DFT results

1. GdIrBi (Pnma): r²SCAN (remark: the magnetic order is undecided) highest magnetic moment on any atom 7.06 Bohr magnetons, magnetization 0.00 T, absolute spin polarisation at the Fermi level 0.0 %, energy by which FM order is favored over the best competing order -2 meV per magnetic atom
2. Mn<sub>5</sub>TiN<sub>4</sub> (P4/mmm): r²SCAN (remark: the magnetic order is undecided) highest magnetic moment on any atom 3.43 Bohr magnetons, magnetization 0.00 T, absolute spin polarisation at the Fermi level 0.0 %, energy by which FM order is favored over the best competing order -151 meV per magnetic atom
3. NaMn<sub>2</sub>F<sub>6</sub> (P1): r2SCAN+U (remark: the magnetic order is undecided) highest magnetic moment on any atom 3.87 Bohr magnetons, magnetization 0.87 T, absolute spin polarisation at the Fermi level 100 %, energy by which FM order is favored over the best competing order 4 meV per magnetic atom
4. Sc<sub>5</sub>Ga<sub>3</sub> (I4/mcm): r²SCAN highest magnetic moment on any atom 0.13 Bohr magnetons, magnetization 0.07 T, absolute spin polarisation at the Fermi level 47 %, energy by which FM order is favored over the best competing order 1 meV per magnetic atom
5. NaMnPO<sub>4</sub>·H<sub>2</sub>O (P2<sub>1</sub>): r2SCAN+U+rVV10 highest magnetic moment on any atom 4.22 Bohr magnetons, magnetization 0.00 T, energy by which FM order is favored over the best competing order -16 meV per magnetic atom
6. KFeO2 (Ima2): r2SCAN+U highest magnetic moment on any atom 3.66 Bohr magnetons, magnetization 0.00 T, energy by which FM order is favored over the best competing order -331 meV per magnetic atom [observed: KFeO2 (Pbca): ordered moment = 3.91 μB (for Fe, neutron powder diffraction)]
7. SmYSb (I4/mmm): r²SCAN (remark: 4f moments left out; the magnetic order is undecided) highest magnetic moment on any atom 0.44 Bohr magnetons, magnetization 0.17 T, absolute spin polarisation at the Fermi level 10 %, energy by which FM order is favored over the best competing order 5 meV per magnetic atom
8. GdLuCu<sub>2</sub>Ge<sub>2</sub> (P3m1): r²SCAN highest magnetic moment on any atom 7.07 Bohr magnetons, magnetization 0.00 T, absolute spin polarisation at the Fermi level 0.0 %, energy by which FM order is favored over the best competing order 0.0 meV per magnetic atom
9. AgF<sub>3</sub> (silver trifluoride) (R-3c): r2SCANh highest magnetic moment on any atom 0.87 Bohr magnetons, magnetization 0.00 T
10. Mn<sub>3</sub>Ga (Pm-3m): r²SCAN highest magnetic moment on any atom 3.63 Bohr magnetons, magnetization 0.00 T, absolute spin polarisation at the Fermi level 0.0 %, energy by which FM order is favored over the best competing order -68.8 meV per magnetic atom [observed: Mn3Ga (D0_22, I4/mmm): saturation magnetisation = 0.23 T (298 K); Mn3Ga (I4/mmm): ordered moment = 3 μB (powder, for Mn, neutron diffraction)]
11. FeB3O6 (P-1): r2SCAN+U highest magnetic moment on any atom 3.79 Bohr magnetons, magnetization 0.00 T, energy by which FM order is favored over the best competing order -6 meV per magnetic atom
12. YCd2 (I4/mmm): r²SCAN highest magnetic moment on any atom 0.17 Bohr magnetons, magnetization 0.04 T, absolute spin polarisation at the Fermi level 31 %, energy by which FM order is favored over the best competing order 1 meV per magnetic atom